PBE+D3(BJ) predicts that Hf3SnS8 (space group P-3m1) (biaxially strained by +2% in the (0001) plane) has a hole mass (harmonic mean over directions) of 0.687 m_e, an energy relative to the unstrained cell of 8.425 meV/atom and a mean in-plane stress, positive in tension of 3.089 GPa.
SCAN gives LiTaO3 (lithium tantalate) (space group P4/mbm) (remark: doubtful: it includes the strain energy of another functional's geometry) an energy relative to the R3c structure of 111.5 meV/atom.
DFT-PBE predicts that MnHg (space group P4/mmm) (in the PdHg lattice) has a magnetic moment of 1.89 μB per atom.
rev-vdW-DF2 gives Ge2SbAlTe5 (space group P3m1) a lattice constant a of 4.184 Å, a lattice constant c of 16.86 Å, a density of 6.053 g/cm³, a mean distance to the nearest neighbour of 2.910 Å, a shortest distance from Te to its first shell of neighbours of 2.789 Å and a longest distance from Te to its first shell of neighbours of 3.231 Å.
DFT-PBE predicts that InGaAl2Se6 (space group R3) (remark: doubtful: the gap is so narrow that the bands may be inverted) has a hole mass (harmonic mean over directions) of 0.491 m_e.
r2SCAN+rVV10 predicts that BAs (boron arsenide) (space group P63/mmc) (remark: doubtful: so small a gap may close between the k-points) has a calculated band gap of 0.06 eV. Measurements on BAs (F-43m) find a band gap of 1.8 eV (approximate value).
PET-OMat-S (machine-learned potential) predicts that Ta2NbC3 (space group P-3m1) has a formation energy of -0.60 eV per atom.
CHGNet 0.3.0 (machine-learned potential) predicts that Ga2AlP2Sb (space group Imm2) (biaxially strained by -2.25% in the (001) plane) has a volume of 22.9 Å³ per atom.
DFT-r2SCAN gives PbCu2S2 (space group I4/mmm) a calculated band gap of 0.33 eV.
MACE-MPA-0 (machine-learned potential) gives defect chalcopyrite cadmium thiogallate a shear modulus (Hill average) of 22.56 GPa, a Young's modulus (Hill average) of 56.85 GPa, an elastic constant C11 of 60.83 GPa, an elastic constant C12 of 24.62 GPa, an elastic constant C13 of 32.45 GPa and an elastic constant C33 of 55.05 GPa.
DFT (LDA) gives CSi7 (space group P-4m2) a density of states within about 0.2 eV of the Fermi level of 0.046 states/eV per atom.
r2SCAN+rVV10 predicts that RuCo3Si4 (space group R3) has a calculated band gap of 0.00 eV.
DFT-PBE predicts that Li2HfVO4 (space group P4/mmm) has a magnetic moment of 0.24 μB per atom.
DFT-PBE gives Sc3CoC4 (space group Immm) (biaxially strained by -2% in the (001) plane) a lattice constant a of 3.358 Å, a lattice constant b of 4.251 Å, a lattice constant c of 12.09 Å, a density of 4.653 g/cm³, a mean distance to the nearest neighbour of 1.853 Å and a shortest distance from Co to its first shell of neighbours of 2.049 Å. As measured, Sc3CoC4 (high-temperature orthorhombic, Immm) has a = 3.395, b = 4.375, c = 11.997 Å (single crystal, 300 K, single-crystal X-ray diffraction, on the paper's own axes).
DFT-PBEsol gives Fe2CoPt (space group Pmmm) a volume of 12.2 Å³ per atom.
PET-OMAD-S+D3(BJ) (machine-learned potential) predicts that TlGaSSe (space group P3m1) (biaxially strained by +1.5% in the (0001) plane) has a volume of 24.8 Å³ per atom.
DFT-PBE predicts that defect chalcopyrite cadmium gallium telluride (+0.75% [001] uniaxial strain) has a lattice constant a of 6.232 Å, a lattice constant c of 12.08 Å, a density of 5.395 g/cm³, a mean distance to the nearest neighbour of 2.702 Å, a shortest distance from Cd to its first shell of neighbours of 2.866 Å and a longest distance from Cd to its first shell of neighbours of 2.866 Å. Measurements on unstrained CdGa2Te4 (defect chalcopyrite, I-4) find a = 6.093, c = 11.81 Å (298 K) and a density of 5.77 g/cm³.
PBE+U gives Gd2FeRh5B2 (space group P4/mbm) a volume of 14.6 Å³ per atom.
HSE06@PBE gives HgCdS2 (space group P63mc) (in the HgZnS2 lattice) a calculated smallest direct gap of 1.355 eV.
DFT-PBEsol gives SrCl2 (space group Pnnm) a formation energy of -2.52 eV per atom. In the lab, SrCl2 (cubic, Fm-3m) shows a formation enthalpy of -828.9 kJ/mol (298 K).
HSE06@PBE predicts that C (carbon) (space group R-3) has a calculated smallest direct gap of 5.997 eV. When C (diamond, Fd-3m) is measured, the smallest direct gap is 7.3 eV (Γ25'v to Γ15c).
PET-OMat-S (machine-learned potential) gives CsYGa4H4 (space group P2/m) a formation energy of -0.21 eV per atom.
MACE-MPA-0 (machine-learned potential) predicts that BaNbPO2 (space group P4/mmm) has a formation energy of -1.96 eV per atom.
rev-vdW-DF2 gives Cs2CaSnBr6 (space group P4/mmm) (P = 2 GPa) a calculated smallest direct gap of 0.983 eV.
MACE-MPA-0 (machine-learned potential) predicts that Ru4GeSi3 (space group R3) has a volume of 13.6 Å³ per atom.
DFT-PBEsol gives LaZn3C2 (space group P6/mmm) a formation energy of 0.62 eV per atom.
SCAN gives PtTeSe (space group P3m1) a density of states within about 0.2 eV of the Fermi level of 0.286 states/eV per atom and a mean Fermi velocity of 5.375 10⁵ m/s.
PBE+D3 predicts that Li2HgSiTe4 (space group I-42m) has a hole mass (harmonic mean over directions) of 0.293 m_e.
PBE+D3(BJ) gives Zr2N2ClBr (space group Pmm2) a formation energy of -1.83 eV per atom.
SevenNet-0+D3(BJ) (machine-learned potential) gives Sb2SSeI2 (space group Pmn21) (+3.6% [100]/[001] shear strain) an energy relative to the unstrained cell of 1.430 meV/atom and a shear stress of 0.422 GPa.
DFT (LDA) gives Sb (antimony) (space group R-3m) (P21/m symmetry prior to optimization) (remark: doubtful: it includes the strain energy of another functional's geometry) an energy relative to the Pm-3m structure of 9.68 meV/atom.
DFT-r2SCAN gives IrPt (space group Cmmm) a volume of 15.1 Å³ per atom.